zincblende cobalt mononitride by r2SCAN meta-GGA → site magnetic moment (max.) 1.12 μB, magnetisation μ_0M 0.00 T, spin polarization ratio at the Fermi energy (absolute value) 0.0 %, FM stabilisation energy against the most favourable competing order -37 meV per magnetic atom
LiMnGeF7 (space group P3, No. 143) by r2SCAN+rVV10 (remark: the magnetic order is undecided) → site magnetic moment (max.) 4.23 μB, magnetisation μ_0M 0.17 T, FM stabilisation energy against the most favourable competing order -15.5 meV per magnetic atom
NiFeO3(OH) (space group Pc, No. 7) by r2SCAN+rVV10 → site magnetic moment (max.) 3.58 μB, magnetisation μ_0M 0.00 T, FM stabilisation energy against the most favourable competing order -19 meV per magnetic atom
NiHf2S4 (space group C2/m, No. 12) by r2SCAN meta-GGA → site magnetic moment (max.) 0.62 μB, magnetisation μ_0M 0.00 T, spin polarization ratio at the Fermi energy (absolute value) 0.0 %, FM stabilisation energy against the most favourable competing order -15 meV per magnetic atom
CrTi2O6 (space group C2/m, No. 12) by r2SCAN+U+rVV10 (remark: the magnetic order is undecided) → site magnetic moment (max.) 1.73 μB, magnetisation μ_0M 0.25 T, FM stabilisation energy against the most favourable competing order 0.0 meV per magnetic atom
CuCrO(PO4) (space group C2/c, No. 15) by r2SCANh → site magnetic moment (max.) 2.45 μB, magnetisation μ_0M 0.27 T, FM stabilisation energy against the most favourable competing order -24 meV per magnetic atom
Mn6BeB2H (space group Fmmm) by r2SCAN meta-GGA → site magnetic moment (max.) 2.77 μB, magnetisation μ_0M 0.00 T, spin polarization ratio at the Fermi energy (absolute value) 0.0 %
cobalt(II) metavanadate (CoV2O6) (space group C2/c, No. 15) by r2SCAN+U → site magnetic moment (max.) 2.59 μB, magnetisation μ_0M 0.00 T, FM stabilisation energy against the most favourable competing order -2.5 meV per magnetic atom; vs experiment: CoV2O6 (C2/m): ordered moment = 4.77 μB (for Co, 4 K, neutron powder diffraction); CoV2O6 (P-1): saturation moment per atom = 0.3222 μB (powder, in a saturating field, 2 K, magnetisation isotherm)
CdFeMo2O8 (space group I-4, No. 82) by r2SCAN meta-GGA → site magnetic moment (max.) 3.55 μB, magnetisation μ_0M 0.00 T
rosiaite-type NiSb2O6 (space group P-31m) by r2SCAN meta-GGA → site magnetic moment (max.) 1.71 μB, magnetisation μ_0M 0.00 T, FM stabilisation energy against the most favourable competing order -8 meV per magnetic atom; vs experiment: NiSb2O6 (P42/mnm): ordered moment = 1.6 μB (for Ni, 1.5 K, neutron powder diffraction)
YTi6Cl16 (space group P2/m, No. 10) by r2SCAN+rVV10 (remark: the magnetic order is undecided) → site magnetic moment (max.) 1.39 μB, magnetisation μ_0M 0.00 T, spin polarization ratio at the Fermi energy (absolute value) 0.0 %
Mn3BiSb2 (space group Cmcm) by r2SCAN meta-GGA → site magnetic moment (max.) 3.97 μB, magnetisation μ_0M 0.98 T, spin polarization ratio at the Fermi energy (absolute value) 8 %, FM stabilisation energy against the most favourable competing order 81 meV per magnetic atom
Y3Co3Fe2O12 (space group Ia-3d, No. 230) by r2SCAN+U → site magnetic moment (max.) 3.96 μB, magnetisation μ_0M 0.10 T, FM stabilisation energy against the most favourable competing order -177 meV per magnetic atom
iron diantimonide (FeSb2) (space group Pnnm, No. 58) by r2SCAN+rVV10 → site magnetic moment (max.) 1.50 μB, magnetisation μ_0M 0.23 T, spin polarization ratio at the Fermi energy (absolute value) 60 %, FM stabilisation energy against the most favourable competing order 3 meV per magnetic atom
LiMnSe2 (space group P-3m1) by r2SCAN meta-GGA (remark: the magnetic order is undecided) → site magnetic moment (max.) 3.97 μB, magnetisation μ_0M 0.61 T, spin polarization ratio at the Fermi energy (absolute value) 100 %, FM stabilisation energy against the most favourable competing order 0.0 meV per magnetic atom
CuCoF6 (space group P-31c) by r2SCAN+U → site magnetic moment (max.) 3.07 μB, magnetisation μ_0M 0.26 T